Calculated properties

Q: What does DFT-PBEsol give for MgSnN2 (R3m)?
A: The volume is 14.1 Å³ per atom.

Task: estimate the SCAN0 result for cubic antiperovskite Ca₃GeO (Pm3̄m) ([001] axis strained uniaxially by -0.75%).
Answer: volume 20.7 Å³ per atom
As measured, unstrained Ca3GeO (Pm-3m) has a volume of 21.14 Å³/atom (diffraction).

Task: estimate the DFT-r2SCAN result for Hf₂ZrGa₃Al₆ (Fmmm) (2 GPa).
Answer: volume 16.9 Å³ per atom

Q: What does PET-OMAD-S (machine-learned potential) give for IrCuGa₄ (P4/mmm)?
A: The volume is 16.3 Å³ per atom.

Task: estimate the DFT-PBEsol result for IrAlO₄ (Cmmm).
Answer: volume 9.8 Å³ per atom

Q: What does optB88-vdW give for LaTiAs₂ (R3̄m)?
A: The volume is 22.8 Å³ per atom.

Task: estimate the r²SCAN-L result for Ba₂VSbO₆ (Fm3̄m).
Answer: volume 13.3 Å³ per atom

Task: estimate the PET-OMAD-S+D3(BJ) (machine-learned potential) result for TlSiS3 (P-31m) (+1% biaxial strain in the (0001) plane).
Answer: volume 21.0 Å³ per atom

Task: estimate the DFT-PBEsol result for CoNi₇ (Fm3̄m).
Answer: volume 10.4 Å³ per atom

Q: What does MACE-MPA-0 (machine-learned potential) give for Cs2NaLiZn2O4 (Cm)?
A: The volume is 17.3 Å³ per atom.

Task: estimate the DFT-HSE06 result for Mg₃Cu₂In (P4/mmm) ((001) biaxial strain, ε = +1.5%).
Answer: volume 18.4 Å³ per atom

Q: What does DFT-PBEsol give for La₂CdPbO₄Br₂ (Amm2)?
A: The volume is 21.3 Å³ per atom.

Q: What does PET-OMAD-S+D3(BJ) (machine-learned potential) give for Hf2GeN4 (I-42d)?
A: The volume is 12.2 Å³ per atom.

Q: What does MACE-MPA-0+D3(BJ) (machine-learned potential) give for Cu₂CdIn₂Se₅ (Cm)?
A: The volume is 25.2 Å³ per atom.

Task: estimate the DFT-HSE06 result for SrCaAu₂Ga₂ (P3̄m1) ([11̄00] axis strained uniaxially by -0.75%).
Answer: volume 23.4 Å³ per atom

Q: What does TM give for MgGa2PbN4 (I-42m)?
A: The volume is 13.1 Å³ per atom.

Q: What does PET-MAD-S 1.6 (machine-learned potential) give for KMg₄Bi₃ (R3̄m)?
A: The volume is 32.2 Å³ per atom.

Task: estimate the vdW-DF-cx result for HfSb₂ (P4/nmm).
Answer: volume 23.8 Å³ per atom
Experiment gives HfSb2 (Pnnm) a volume of 24.00 Å³/atom (diffraction).

Q: What does SG4 give for In₃GaAs₂Sb₂ (Cm)?
A: The volume is 29.7 Å³ per atom.

Q: What does r²SCAN+D3(BJ)-ATM give for ordered Sn₀.₇₅Ge₀.₂₅O₂ (P4̄m2) ((110) biaxial strain, ε = -1%)?
A: The volume is 12.6 Å³ per atom.

Q: What does DFT-PBEsol give for RbZnAuS₂ (Cmme)?
A: The volume is 24.4 Å³ per atom.

Task: estimate the HSEsol result for La₃In₂ (I4/mmm).
Answer: volume 31.1 Å³ per atom

Q: What does HSEsol give for RhAg₂ (I4/mmm)?
A: The volume is 15.7 Å³ per atom.

Q: What does DFT-r2SCAN give for Pt₈Sn (I4/mmm)?
A: The volume is 15.7 Å³ per atom.